Simulation summary

compound; space group; system; theory; result; observed
intermetallic CoIn₂; Fddd; -; r2SCAN meta-GGA; volume 18.5 Å³/atom; volume 18.46 Å³/atom (diffraction)
Ga₅Ge₂ (gallium germanide); Aea2; -; r2SCAN meta-GGA; volume 23.8 Å³/atom; -
Rb₂CuPd₂S₄ (rubidium copper palladium sulfide); Pm; -; r²SCAN+rVV10; "largest atomic moment 0.36 μB; magnetisation 0.00 T; lead of parallel spins over the best other order -9.7 meV per magnetic atom"; -
Ti₃Mn₄Ru₂Ge₃ (titanium manganese ruthenium germanide); I4/mmm; -; r2SCAN meta-GGA; energy of formation -0.39 eV/atom; -
Ca₃Y₂Sb₄ (calcium yttrium antimonide); P2₁/c; -; r2SCAN meta-GGA; volume 30.1 Å³/atom; -
BeAs₂O₆; C2; -; r²SCAN+rVV10; volume 11.8 Å³/atom; -
intermetallic Mn₆Cu₃Ga; C2; -; r2SCAN meta-GGA; bulk modulus 101 GPa; -
intermetallic LaVMn₂; R3̄m; -; r2SCAN meta-GGA; "largest atomic moment 3.53 μB; magnetisation 0.53 T; size of the spin polarisation at Fermi level 26 %"; -
MgNiFeSnSe₄; P6₃mc; -; HSE06+D3; "calculated least direct gap 1.01 eV; density 6.05 g/cm³"; -
intermetallic Nb₂V₁₀Au₃Hg; Pmmm; temperature: 300; Boltzmann equation in PET-OMat, on a structure that the potential relaxed and DFT didn't; "mean width of the phonons, as a share of their frequency, at 300 K by the Boltzmann equation in a learned potential 0.86 %; share of the lattice thermal conductivity that is tunnelling between modes at 300 K by the Boltzmann equation in a learned potential 4.03 %; share of the heat-carrying phonons' scattering that is by four-phonon collisions at 300 K by the Boltzmann equation in a learned potential 9.1 %; free path beyond which half of the heat is carried at 300 K by the Boltzmann equation in a learned potential 22.5 nm"; -
Mg₅I₂O₁₂; R3̄; -; the RPA on formation and cohesion (on r²SCAN's orbitals); "formation energy by the RPA -1.80 eV per atom; cohesive energy by the RPA 3.83 eV per atom"; -
Hf₃Te₅ (hafnium telluride); P1̄; -; r²SCAN+rVV10; energy of formation -0.94 eV/atom; -
K2NaAlH6; Fm-3m; -; HSE06 hybrid DFT; calculated least direct gap 3.93 eV; -
tin tungstate (SnWO₄); Pnna; -; G0W0 from r²SCAN; "least direct gap by G0W0 from r2SCAN 2.95 eV; excess of the least direct gap over the band gap by G0W0 from r2SCAN 0.02 eV"; SnWO4 (β, cubic, P213): band gap 2.6 eV
Ni₂WO₆ (nickel tungsten oxide); P4₂/mnm; -; r²SCAN+U; net moment 0.00 μB/atom; -
Na₂B₆Se₃; R3̄c; -; r2SCAN meta-GGA; "density 3.25 g/cm³; energy above competing phases 105 meV/atom; cohesive energy 4.65 eV/atom"; -